{"compound": "Mn2Os2O7", "space_group": "Fd-3m", "method": "PBE+U", "cell volume per atom [Å^3/atom]": 11.7}
{"compound": "CaSnSe2Te", "system": "free-standing 2D crystal, on the lattice of PbSnSe2Te", "method": "hybrid DFT (HSE06)", "calculated band gap [eV]": 0.00}
{"compound": "HfTi2MoN4", "space_group": "P3m1", "system": "at 6 GPa", "method": "DFT (PBE)", "average DOS within approximately ±0.2 eV of the Fermi level [states/eV per atom]": 0.571}
{"compound": "GeSiN2O", "space_group": "Cc", "system": "+3% biaxial strain in the (010) plane", "method": "HSE06@PBE", "calculated direct band gap [eV]": 4.837}
{"compound": "MoWO5", "space_group": "I4mm", "method": "DFT (PBEsol)", "average DOS within approximately ±0.2 eV of the Fermi level [states/eV per atom]": 0.394}
{"compound": "ordered W0.5Mo0.5O3", "space_group": "P21/m", "system": "+1% biaxial strain in the (001) plane", "method": "PBE0@PBE", "calculated band gap [eV]": 3.50}
{"compound": "Hf2CrN3", "space_group": "I4/mmm", "method": "TPSS", "average DOS within approximately ±0.2 eV of the Fermi level [states/eV per atom]": 0.353, "DOS spin polarization near E_F [%]": 9.40, "maximum site-projected spin moment [Bohr magnetons]": 2.599}
{"compound": "ordered In0.5Sc0.5N", "space_group": "P3m1", "method": "DFT (PBEsol)", "lowest optical phonon frequency at Γ (imaginary shown as negative) [cm^-1]": 121.2, "ε_∞ (isotropic average)": 6.930}
{"compound": "YLu2Fe3O9", "space_group": "Cmc21", "method": "PBE+U", "unit cell dimension a [angstrom]": 10.46, "b-axis lattice constant [angstrom]": 6.039, "cell length c [angstrom]": 11.78}
{"compound": "TiGe", "space_group": "F-43m", "method": "DFT (PBE)", "cell volume per atom [Å^3/atom]": 24.9}
{"compound": "ZrCd2", "space_group": "I4/mmm", "system": "-3% biaxial strain in the (001) plane", "method": "DFT (PBEsol)", "remark": "without LO-TO splitting", "highest-frequency Γ mode without LO–TO splitting [cm^-1]": 165}
{"compound": "titanium monosilicide (TiSi)", "space_group": "Cmmm", "system": "+1.5% biaxial strain in the (001) plane", "method": "PET-OMAD-S (machine-learned potential)", "lowest optical phonon frequency at Γ (imaginary shown as negative) [cm^-1]": 185.6}
{"compound": "rock-salt chromium nitride", "method": "DFT (PBE)", "remark": "not the ground state", "average electron speed at the Fermi level [10⁵ m/s]": 2.146, "DOS spin polarization near E_F [%]": 72.38, "maximum site-projected spin moment [Bohr magnetons]": 2.457, "experiment": "ordered moment 2.4 μB (for Cr, in the orthorhombic phase below the Néel point, by neutron diffraction)"}
{"compound": "NaBaZrBiO6", "space_group": "F-43m", "method": "SevenNet-0 (machine-learned potential)", "cell volume per atom [Å^3/atom]": 15.1}
{"compound": "Li3Zn", "space_group": "Fm-3m", "method": "revPBE+D3(BJ)", "lowest optical phonon frequency at Γ (imaginary shown as negative) [cm^-1]": 228.3}
{"compound": "ZrTaTi2Si4", "space_group": "Cmmm", "system": "-0.5% uniaxial strain along [100]", "method": "PET-OMAD-S (machine-learned potential)", "cell volume per atom [Å^3/atom]": 15.4}